First-principles data

1. TaPd2P2 [P-3m1]: LDA cell volume per atom 15 Å³ per atom
2. LaNi₃Cu₂ [Cmmm, #65]: PBEsol cell volume per atom 14 Å³ per atom
3. CsAgCdO₂ [C2/m, #12]: r2SCAN cell volume per atom 21 Å³ per atom
4. Ba₂SrIn₄O₉ [R32, #155]: SevenNet-l3i5 (machine-learned potential) cell volume per atom 16 Å³ per atom
5. sodium carbide (NaC) [Immm, #71]: HSE06 cell volume per atom 18 Å³ per atom; vs experimental value: volume = 18.05 Å³/atom (diffraction)
6. TiNb2N3 [Cm]: PET-OMAD-S (machine-learned potential) cell volume per atom 10 Å³ per atom
7. Rb2ScAgCl6 [Fm-3m]: HSE06 cell volume per atom 28 Å³ per atom
8. Ta₂Ni₄Al₃Ge₃ [I4/mmm, #139]: PBEsol cell volume per atom 13 Å³ per atom
9. ordered Si₀.₅Sn₀.₅ [P6₃mc, #186], under 2 GPa: PBEsol cell volume per atom 26 Å³ per atom
10. ZrMoC₂ [R3m, #160]: r2SCAN cell volume per atom 12 Å³ per atom
11. Ge₂BiInTe₅ [Cm, #8]: r2SCAN0 cell volume per atom 33 Å³ per atom
12. Sc2C [P-3m1]: r2SCAN+D3(BJ) cell volume per atom 18 Å³ per atom
13. HfV₂CN₂ [I4mm, #107]: HSE12s+SOC cell volume per atom 10 Å³ per atom
14. Cs₂NaRhF₆ [Fm3̄m, #225], (001) in-plane biaxial strain of +1.5%: CHGNet 0.3.0 (machine-learned potential) cell volume per atom 18 Å³ per atom
15. AlB₃N₄ [P4̄m2, #115]: LDA cell volume per atom 7 Å³ per atom
16. BeMg₃TeS₃ [R3m, #160]: PET-MAD-S 1.6 (machine-learned potential) cell volume per atom 23 Å³ per atom